First-principles data

Ni2CoTa [#38], (001) plane strained biaxially by +3% by r²SCAN → mean atomic volume 12 Å³ per atom
Ni9YLa2 [#166], +2.25% shear, axes [0001] and [1-100] by r²SCAN → mean nearest-neighbor separation 2.536 angstrom, shortest center-to-vertex distance in the Ni coordination polyhedron 2.399 angstrom, maximum first-shell Ni–neighbour separation r_max 2.631 angstrom
NiCo2HfO6 [R3] by HISS → hole effective mass (harmonic mean over directions) 5.420 mₑ, maximum site-projected spin moment 1.744 μ_B
silver dimolybdate [#2], (100) plane strained biaxially by -2% by HSE → calculated VBM–CBM gap 3.4 eV; vs experimental value: unstrained Ag2Mo2O7 (P-1): band gap = 2.63 eV (diffuse reflectance)